First-principles data

Within DFT-HSE06, In4AlP4As (Imm2) is found to have a calculated lowest direct bandgap of 1.530 eV.
Within HSEsol, ordered Ga0.4Al0.6P0.6As0.4 (R3m) (biaxial ε∥ = +0.5%, (0001) plane) is found to have a calculated lowest direct bandgap of 2.098 eV.
Within DFT-HSE06, ordered Mg0.25Cd0.75Se0.25Te0.75 (R3m) is found to have a calculated lowest direct bandgap of 1.631 eV.
Within TPSS, Pb2SeTe (R-3m) (+1.5% biaxial strain in the (0001) plane) is found to have a calculated lowest direct bandgap of 0.659 eV. Experiment gives unstrained PbSe0.5Te0.5 (alloy, Fm-3m) a band gap of 0.3 eV (300 K, optical gap).
ordered Si0.5Sn0.5 (P63mc) (biaxial ε∥ = -1.5%, (0001) plane) was studied in DFT-HSE06, where its calculated lowest direct bandgap equals 1.175 eV, its strain energy Es equals 6.126 meV atom⁻¹ and its mean biaxial stress (tension positive) equals -2.471 GPa.
Within GW (G₀W₀@PBE), magnesium telluride (MgTe) (P-3m1) is found to have a calculated lowest direct bandgap of 3.161 eV. Measurements on MgTe (F-43m) find a band gap of 3.5 eV (quoted in the Experimental column of Table 1).
Within DFT-HSE06, Cu2CdGeSSe3 (Cm) (at p = 2 GPa) is found to have a calculated lowest direct bandgap of 1.163 eV.
ordered Ga0.75Al0.25P0.75Sb0.25 (R3m) (with the lattice vectors of Ga3AlP3As) was studied in HISS+SOC, where its calculated lowest direct bandgap equals 0.897 eV.
Within DFT-HSE06, KAg2PS4 (I-42m) is found to have a calculated lowest direct bandgap of 3.060 eV.
MgZn3Se2Te2 (P3m1) was studied in vdW-DF2, where its calculated lowest direct bandgap equals 0.266 eV.
Within RS-DDH, CsRbS (cesium rubidium sulfide) (F-43m) is found to have a calculated lowest direct bandgap of 4.317 eV.
CaWO4 (P2/c) (+0.8% biaxial strain in the (100) plane) was studied in DD-RSH-CAM, where its calculated lowest direct bandgap equals 6.651 eV.